- ordered VS1.5Se0.5 in P-6m2, no. 187, P-6m2 order with 20% unlike pairs: r²SCAN (remark: doubtful: it includes the strain energy of another functional's geometry) formation enthalpy -1.0 eV/atom
- TlCuTiN2 in P-4m2: GGA-PBE (remark: doubtful: it includes the strain energy of another functional's geometry) formation enthalpy -0.3 eV/atom
- ordered Sn2Si0.5Ge0.5N4 in Pm, no. 6: PET-OMAD-S (machine-learned potential) formation enthalpy 0.0 eV/atom
- SnPbSTe in Amm2, no. 38: DFT-LDA (remark: doubtful: it includes the strain energy of another functional's geometry) formation enthalpy -0.3 eV/atom
- CuNb in R-3m, no. 166: GGA-PBEsol (remark: doubtful: it includes the strain energy of another functional's geometry) formation enthalpy 0.3 eV/atom
- cubic rubidium magnesium fluoride: LAK formation enthalpy -3.7 eV/atom
- In2PAs in R3m: GGA-PBEsol formation enthalpy -0.2 eV/atom
- cesium magnesium chloride in P6_3/mmc, no. 194: PET-OMat-S (machine-learned potential) formation enthalpy -2.1 eV/atom
- ordered Mg0.4Cd0.2Zn0.4O in Imm2, no. 44: r²SCAN formation enthalpy -2.0 eV/atom
- SnSrO2S in P4/mmm, no. 123: SevenNet-0 (machine-learned potential) formation enthalpy -1.6 eV/atom
- TaZr2ScO8 in I-4, no. 82: DFT-LDA (remark: doubtful: it includes the strain energy of another functional's geometry) formation enthalpy -3.9 eV/atom
- Sn3CdO4 in P4mm: PBE+D3(BJ) formation enthalpy -1.2 eV/atom
- AuCrTe2 in P-3m1: rSCAN (remark: doubtful: it includes the strain energy of another functional's geometry) formation enthalpy -0.1 eV/atom
- SnTiS4 in P-3m1, no. 164: LAK (remark: doubtful: it includes the strain energy of another functional's geometry) formation enthalpy -1.0 eV/atom
- ordered CdZr0.5Ti0.5O2S in I4mm, no. 107: r²SCAN (remark: doubtful: it includes the strain energy of another functional's geometry) formation enthalpy -2.1 eV/atom
- anti-NiAs-type niobium nitride, started as NiAs type: GGA-PBEsol (remark: doubtful: it includes the strain energy of another functional's geometry) formation enthalpy -1.2 eV/atom [lab value: NbN (hexagonal): formation enthalpy = -56.8 kcal/mol]
- velikite (SnHgCu2S4): SevenNet-0 (machine-learned potential) formation enthalpy -0.3 eV/atom
- ordered Rb0.5Li0.5Ta0.5Nb0.5O3 in R3m, no. 160: r²SCAN formation enthalpy -2.8 eV/atom
- Cu3Pt in Pm-3m, no. 221: vdW-DF2 formation enthalpy -0.1 eV/atom [lab value: formation enthalpy = -43.19 kJ/mol (powder, direct synthesis calorimetry)]
- ordered W0.5Mo0.5O3 in Pmm2, no. 25: WC formation enthalpy -2.1 eV/atom
- Sn2SSe in P21/c: DFT-LDA formation enthalpy -0.4 eV/atom
- ordered SrHf0.5Ti0.5O3 in Pmm2, no. 25: SevenNet-l3i5+D3(BJ) (machine-learned potential) formation enthalpy -3.3 eV/atom
- ordered Ga0.875Al0.125As in P3m1, no. 156: PW91 (remark: doubtful: it includes the strain energy of another functional's geometry) formation enthalpy -0.4 eV/atom
- TaNb2HfC3 in R3m: GGA-PBE formation enthalpy -0.7 eV/atom
- CoMo in P4/mmm, no. 123: PET-OMat-S (machine-learned potential) formation enthalpy 0.2 eV/atom
- CdPbTe2 in Pmn2_1, no. 31: GGA-PBE formation enthalpy -0.3 eV/atom
- SnV5N6 in C2/m, no. 12: DFT-LDA (remark: doubtful: it includes the strain energy of another functional's geometry) formation enthalpy -1.1 eV/atom
- iron(II) oxide in P4_2/mmc, no. 131: GGA-PBE (remark: not the ground state) formation enthalpy -0.9 eV/atom [lab value: FeO (Fm-3m): formation enthalpy = -272 kJ/mol (powder, tabulated thermochemical value)]
- SrAl2HfO6 in R32: GGA-PBEsol (remark: doubtful: it includes the strain energy of another functional's geometry) formation enthalpy -3.1 eV/atom
- NiCo6W3Nb3 in Cm, no. 8: GGA-PBEsol formation enthalpy -0.2 eV/atom
- ZrHf3CN3 in Amm2, no. 38: GGA-PBE formation enthalpy -1.5 eV/atom
- Nb2VN3 in P-62m, no. 189: optB88-vdW (remark: doubtful: it includes the strain energy of another functional's geometry) formation enthalpy -1.3 eV/atom